First-principles data

When the Zn2CaAs2 (11-20) surface (P-3m1) (8.4 Å thin film) is calculated with PET-OMAD-S (machine-learned potential), the surface energy is 0.7 J/m2. When magnesium silicon diphosphide (MgSiP2) (Pna2_1) is calculated with DFT-r2SCAN (remark: doubtful: it includes the strain energy of another functional's geometry), the formation energy is -0.5 eV/atom. When As on the S site (next to 3 Hf) in TiHfS2Se2 (P3m1) (1/8 substitution) is calculated with DFT-r2SCAN (remark: doubtful: it includes the strain energy of another functional's geometry), the substitution energy is 2.7 eV. We ran HSEsol on the VTaO5 (010) surface (P2_1/m) (9.3 Å thin film) and found that its ionization potential is 7.5 eV. When a 2D sheet of MoSeTe (Cm) (2-layer-thick film) is calculated with rev-vdW-DF2 (remark: doubtful), the ionization potential is 5.1 eV. When Ge on the Si site (9-fold site) in tetragonal pentatantalum trisilicide (Ge doping level: 8.33%) is calculated with DFT-PBE, the density of states within about 0.4 eV of the Fermi level is 0.369 states/eV per atom. We ran SevenNet-0 (machine-learned potential) on ZrHfSi2O8 (I-4m2) and found that its volume is 11 Å³/atom. When the Ga3Ti (111) surface (Pm-3m) (9.1 Å thin film) is calculated with DFT (LDA), the density of states within about 0.2 eV of the Fermi level is 0.375 states/eV per atom. When the Sc4O3Se2S (100) surface (C2) (4.4 Å thin film) is calculated with DFT-PBE, the ionization potential is 5.4 eV. When a neutral In-site vacancy (site 1 of 6) in In6AsSb5 (P3m1) (vs. pure elements, 36 atoms/cell) is calculated with PET-OMat-S (machine-learned potential), the formation energy is 2.1 eV. When Mo3TiC4 (P-6m2) is calculated with MACE-MPA-0 (machine-learned potential), the bulk modulus is 372 GPa. We ran DFT-PBEsol on the rock salt lead monoselenide (110) surface (13.1 Å thin film) and found that its electron affinity is 3.9 eV. Measurements on PbSe (Fm-3m) find an electron affinity of 4.2 eV. We ran DFT-PBE on Zn2Cs2B2As3PO16 (P1) (remark: doubtful) and found that its hole mass (harmonic mean over directions) is 6.305 m_e. We ran DFT (LDA) on the (010) surface of GeSi4C (Cm) (3.6 Å film) and found that its calculated smallest direct gap is 1.206 eV. When the rock salt magnesium telluride (110) surface (8.4 Å thin film) is calculated with PBEsol+D3(BJ) (remark: doubtful: it includes the strain energy of another functional's geometry), the surface energy is 0.8 J/m2. We ran RPBE on the GaScMgO4 (11-20) surface (R3m) (8.2 Å thin film) and found that its electron affinity is 2.2 eV. When cadmium orthosilicate (Cd2SiO4) (Pbam) is calculated with SevenNet-l3i5 (machine-learned potential), the formation energy is -1.6 eV/atom. When Au2NdSi2 (I4/mmm) is calculated with DFT-r2SCAN (remark: not the ground state), the magnetic moment is 0.6 μB/atom. We ran r²SCANh on a neutral Ge antisite on the Si site (site 2 of 3) in GeSi9 (I-4) (calculated in a cell of 40 atoms) (remark: doubtful: the k-points may have missed a band edge, or a crossing of bands) and found that its calculated widest gap near the Fermi level is 1.285 eV and its calculated gap between filled and empty levels is 1.285 eV. We ran SCAN on Ti3Hf2CN4 (R-3m) and found that its density of states within about 0.4 eV of the Fermi level is 0.357 states/eV per atom. We ran AM05 on Ir substituting for Pd in Na2PdC2 (P-3m1) (1 in 6) (remark: doubtful) and found that its net spin moment of the cell is 0.999 μB and its largest spin moment on one atom is 0.523 μB. When half-Heusler NiHfSi is calculated with DFT-PBEsol, the calculated smallest direct gap is 1.114 eV. When a 2D sheet of Ge2SSe (P2_1/m) (2-layer-thick film) is calculated with PBE0@PBE, the calculated smallest direct gap is 2.603 eV. Measurements on bulk Ge2SSe (alloy, Pnma) find a smallest direct gap of 1.38 eV (polarised absorption and photoreflectance). We ran DFT-r2SCAN on a neutral Ni-site vacancy in NiPdSi2 (Pmn2_1) (vs. pure elements, 32 atoms/cell) and found that its formation energy is 2.0 eV. We ran PBE+D3(BJ) on a 2D sheet of Sn4SSe7 (Pm) (2-layer-thick film) and found that its cleavage energy is 0.4 J/m2. We ran DFT-PBE on AgNi2Pt6Fe3 (C2/m) and found that its formation energy is -0.1 eV/atom. We ran MACE-MPA-0 (machine-learned potential) on the thortveitite-type cadmium diarsenate (110) surface (10.9 Å thin film) and found that its surface energy is 0.3 J/m2. When Si substituting for Ga (site 5 of 8) in Ga8Se5S3 (P3m1) (12.5% Si) is calculated with DFT (LDA) (remark: doubtful), the net spin moment of the cell is 0.096 μB and the largest spin moment on one atom is 0.012 μB. When In substituting for Sn in SnMoS4 (P-6m2) (25% In) is calculated with PBE+D3(BJ) (remark: doubtful), the net spin moment of the cell is 0.170 μB and the largest spin moment on one atom is 0.015 μB. We ran DFT-PBE on a neutral Ge interstitial in TiGeSb (P4/nmm) (calculated in a cell of 24 atoms) and found that its density of states within about 0.4 eV of the Fermi level is 0.369 states/eV per atom. When Sb on the vanadium site in a sheet of vanadium(IV) fluoride (VF4) (1/4 substitution) is calculated with DFT (LDA) (remark: doubtful: the moment doesn't fit the electron count, so bands are partly filled on this k-mesh), the net spin moment of the cell is 3.778 μB and the largest spin moment on one atom is 1.124 μB. When Sn4MgGeO6 (Pmm2) is calculated with r²SCAN+rVV10, the lattice constant a is 3.798 Å, the lattice constant b is 11.10 Å and the lattice constant c is 4.711 Å.